DFT results

When Sn2PbBaSe6 (space group P4/mmm, No. 123) is calculated with PBEsol, the density is 6.087 g/cm³, the mean distance to the nearest neighbour is 2.826 Å, the lattice constant a is 5.211 Å, the lattice constant c is 10.61 Å and the mean distance from the Se site to its 2 nearest neighbours is 2.658 Å. We ran PBEsol on GaAlN2 (space group Pmc21) and found that its density is 4.745 g/cm³, its mean distance to the nearest neighbour is 1.905 Å, its lattice constant a is 3.148 Å, its lattice constant b is 5.441 Å, its lattice constant c is 5.097 Å and its mean distance from the Ga site to its 4 nearest neighbours is 1.949 Å. When TiGeO4 (space group P-42_1m, No. 113) is calculated with PBEsol, the density is 5.128 g/cm³, the mean distance to the nearest neighbour is 1.909 Å, the lattice constant a is 4.503 Å, the lattice constant c is 5.893 Å and the mean distance from the Ti site to its 6 nearest neighbours is 1.955 Å. When SbF5 (space group P63/mmc) is calculated with r2SCAN+D3(BJ) (remark: doubtful), the density is 3.825 g/cm³, the lattice constant a is 5.805 Å and the lattice constant c is 6.449 Å. We ran PBEsol on Zr2GeSiO8 (space group P3, No. 143) and found that its density is 2.372 g/cm³, its mean distance to the nearest neighbour is 1.728 Å, its lattice constant a is 5.861 Å, its lattice constant c is 9.675 Å and its mean distance from the Zr site to its 4 nearest neighbours is 1.944 Å. When Ta2SrBaO6 (space group Amm2, No. 38) is calculated with PBEsol, the density is 8.536 g/cm³, the mean distance to the nearest neighbour is 2.164 Å, the lattice constant a is 7.715 Å, the lattice constant b is 3.162 Å, the lattice constant c is 10.89 Å and the mean distance from the Ta site to its 6 nearest neighbours is 2.064 Å. When Mo2SSe2Te (space group P3m1, No. 156) (P3m1 chemical order, 27% hetero-pairs) is calculated with rev-vdW-DF2, the density is 6.702 g/cm³, the mean distance to the nearest neighbour is 2.535 Å, the lattice constant a is 3.328 Å and the lattice constant c is 26.33 Å. When hexagonal CrSi2 is calculated with PBEsol, the density is 5.168 g/cm³, the mean distance to the nearest neighbour is 2.453 Å, the lattice constant a is 4.366 Å, the lattice constant c is 6.316 Å and the shortest distance from Cr to another atom is 2.454 Å. In the lab, it shows a density of 4.98 g/cm³ (300 K) and a = 4.422 Å. We ran PBEsol on Sn2AuCu2In (space group I4mm, No. 107) and found that its density is 9.808 g/cm³, its mean distance to the nearest neighbour is 2.710 Å, its lattice constant a is 4.277 Å, its lattice constant c is 12.52 Å and its mean distance from the In site to its 10 nearest neighbours is 2.898 Å. When tetragonal rutile SnO2 is calculated with PBEsol, the density is 6.829 g/cm³, the mean distance to the nearest neighbour is 2.067 Å, the lattice constant a is 4.773 Å, the lattice constant c is 3.217 Å and the shortest distance from Sn to another atom is 2.067 Å. When it is measured, the density is 6950 kg/m³, or 6.95 g/cm³ (tetragonal, 293 K) and a = 4.738, c = 3.188 Å (rutile, 299 K, X-ray diffraction). When SnO (space group Pmn2_1, No. 31) is calculated with PBE+D3(BJ), the density is 6.033 g/cm³ and the mean distance to the nearest neighbour is 2.153 Å. In the lab, SnO (P4/nmm) shows a density of 6.45 g/cm³ (given as specific gravity). When GeBi3SbSe7 (space group P3m1) is calculated with rVV10, the density is 6.668 g/cm³, the mean distance to the nearest neighbour is 2.907 Å, the lattice constant a is 4.182 Å, the lattice constant c is 22.59 Å and the mean distance from the Se site to its first shell of neighbours is 2.982 Å. We ran r2SCAN on rock-salt BiSc (space group Fm-3m, No. 225) and found that its density is 7.755 g/cm³, its mean distance to the nearest neighbour is 3.007 Å, its lattice constant a is 6.014 Å and its mean distance from the Bi site to its 6 nearest neighbours is 3.007 Å. In the lab, it shows a = 5.95 Å (NaCl type). When rock-salt YN is calculated with PBEsol, the density is 5.969 g/cm³, the mean distance to the nearest neighbour is 2.428 Å, the lattice constant a is 4.856 Å and the mean distance from the Y site to its 6 nearest neighbours is 2.428 Å. Experiment gives YN (Fm-3m) a density of 5.89 g/cm³ (X-ray density) and a = 4.894 Å (powder). We ran PBEsol on V3Fe (space group Fm-3m) and found that its density is 7.273 g/cm³, its mean distance to the nearest neighbour is 2.492 Å, its lattice constant a is 5.755 Å and its mean distance from the Fe site to its 8 nearest neighbours is 2.492 Å. When HfVNb2N4 (space group P2/m) is calculated with PBEsol, the density is 9.530 g/cm³, the mean distance to the nearest neighbour is 2.149 Å, the lattice constant a is 5.291 Å, the lattice constant b is 3.070 Å, the lattice constant c is 5.362 Å and the β of the conventional cell is 109.5 °.